First-principles data

DFT-LDA gives monoclinic CaMg$_{4}$O$_{6}$Sr (C2/m, #12) (remark: doubtful: it includes the strain energy of another functional's geometry) a formation energy of -3.00 eV per atom.
SOGGA predicts that neutral interstitial Se in monoclinic S$_{2}$SeTe$_{2}$Zn$_{5}$ (Cm, #8) (30 atoms per supercell, pure elements as reference) (remark: doubtful: it includes the strain energy of another functional's geometry) has an energy of formation of 1.34 eV.
r2SCAN meta-GGA predicts that the (001) face of orthorhombic Cl$_{4}$Cu$_{2}$KLi (I222, #23) (thickness t = 12.0 Å) has a surface energy γ of 0.13 J/m^2.
r2SCAN meta-GGA gives the (010) surface of Li2TiO3 (C2/c) (8.6 Å film) a mean nearest-neighbor separation of 1.896 Å, a geometric slab thickness excluding atomic radii of 7.638 Å and a minimum interatomic distance of 1.784 Å.
In the lab, Cd0.8Zn0.2O (alloy, Fm-3m) shows an optical gap of 2.52 eV (film, Optical gap). HISS gives the (11$\bar{2}$0) face of rhombohedral Cd$_{4}$O$_{5}$Zn (R3m, #160) (thickness t = 7.0 Å) a theoretical E$_{g}$ of 2.56 eV.
HSE06+D3(BJ) gives monoclinic Se$_{3}$Sn$_{2}$Te (Pm, #6) a theoretical max. energy gap near E$_{F}$ of 0.415 eV and a theoretical E$_{LUMO}$ − E$_{HOMO}$ of 0.415 eV.
HISS gives orthorhombic Cd$_{2}$HgS$_{2}$Te (Imm2, #44) a theoretical min. direct gap of 1.222 eV.
HSE06 hybrid DFT gives a Pb dopant on a Sb site (site 1 of 2) in trigonal Sb$_{4}$SnTe$_{7}$ (P$\bar{3}$m1, #164) (substitution level 1/12) a theoretical max. energy gap near E$_{F}$ of 0.247 eV and a theoretical E$_{LUMO}$ − E$_{HOMO}$ of 0.000 eV.
r2SCAN meta-GGA predicts that a Fe dopant on a Pt site in trigonal Al$_{3}$AuPt$_{2}$Zr$_{3}$ (P31m, #157) (substitution level 1/6) has a lattice parameter a of 7.099 Å, a cell parameter along the c axis of 3.678 Å, an average bond length at the dopant site (9 nearest neighbors) of 2.660 Å and an atomic volume change ΔΩ/Ω$_{0}$ of -1.145 %.
HSE06 hybrid DFT gives the (11$\bar{2}$0) face of trigonal As$_{2}$MgO$_{6}$ (P$\bar{3}$1m, #162) (thickness t = 7.2 Å) a surface energy γ of 1.35 J/m^2.
MS1 gives the (100) face of tetragonal Si$_{2}$V$_{3}$ (P4/mbm, #127) (thickness t = 9.5 Å) (remark: doubtful: it includes the strain energy of another functional's geometry) a surface energy γ of 2.72 J/m^2.
DFT-LDA gives cubic CuSn$_{2}$ (Fm$\bar{3}$m, #225) (remark: doubtful: it includes the strain energy of another functional's geometry) a formation energy of 0.01 eV per atom.
HSE06 hybrid DFT gives the (100) face of tetragonal As$_{3}$Ga$_{4}$InP$_{2}$ (I$\bar{4}$m2, #119) (thickness t = 4.0 Å) a mean nearest-neighbor separation of 2.376 Å, a geometric slab thickness excluding atomic radii of 2.779 Å and a minimum interatomic distance of 2.290 Å.
B3LYP gives C substituting for N in Ba2NH (R3m) (1 in 7) a theoretical max. energy gap near E$_{F}$ of 1.598 eV, a theoretical E$_{LUMO}$ − E$_{HOMO}$ of 1.598 eV, a net magnetic moment of the simulation cell (spin only) of 1 μ_B and a largest on-site spin moment of 0.338 μ_B.
SOGGA11-X predicts that tetragonal AlGa$_{6}$P$_{7}$ (I$\bar{4}$m2, #119) has a theoretical max. energy gap near E$_{F}$ of 3.924 eV and a theoretical E$_{LUMO}$ − E$_{HOMO}$ of 3.924 eV.
mBEEF gives a Pd dopant on a Mo site in scheelite-type calcium molybdate (substitution level 1/4) (remark: doubtful: it includes the strain energy of another functional's geometry) a substitutional energy of 11.00 eV.
DFT (PBEsol) predicts that Hf substituting for Ca in CaWO4 (C2/c) (1 in 4) (remark: doubtful: it relaxed to a cell whose proportions differ from the given one's by over 8%) has a substitutional energy of 1.94 eV.
HSE06 hybrid DFT predicts that cubic I$_{6}$MnRb$_{2}$ (Fm$\bar{3}$m, #225) has a theoretical E$_{g}$ of 0.00 eV.
r2SCAN+SOC predicts that a neutral vacancy on the Ir sublattice (next to 4 Ir and 6 Zn) in monoclinic Ir$_{5}$SrZn$_{7}$ (C2, #5) (26 atoms per supercell, pure elements as reference) (remark: doubtful: it includes the strain energy of another functional's geometry) has an energy of formation of 1.24 eV.
HSE06 hybrid DFT predicts that the (111) face of cubic Mg$_{6}$NSi$_{2}$ (Fm$\bar{3}$m, #225) (thickness t = 14.6 Å) (remark: doubtful: it includes the strain energy of another functional's geometry) has a surface energy γ of 0.73 J/m^2.
r2SCAN meta-GGA gives a Hg dopant on an In site in wurtzite indium phosphide (substitution level 1/24) a lattice parameter a of 4.165 Å, a cell parameter along the c axis of 6.847 Å, an average bond length at the dopant site (4 nearest neighbors) of 2.553 Å and an atomic volume change ΔΩ/Ω$_{0}$ of -0.141 %.
DFT-LDA gives a Ca dopant on a Cu site in trigonal Al$_{3}$Cu$_{2}$ (P$\bar{3}$m1, #164) (substitution level 1/12) a DOS near E$_{F}$ (about ±0.4 eV) of 0.296 states/eV per atom.
DFT (PBEsol) gives CsAlSe2 (C2/c) a theoretical E$_{g}$ of 2.78 eV.
optB88-vdW gives RhPdIn2 (P4/mmm) a DOS near E$_{F}$ (about ±0.4 eV) of 0.463 states/eV per atom.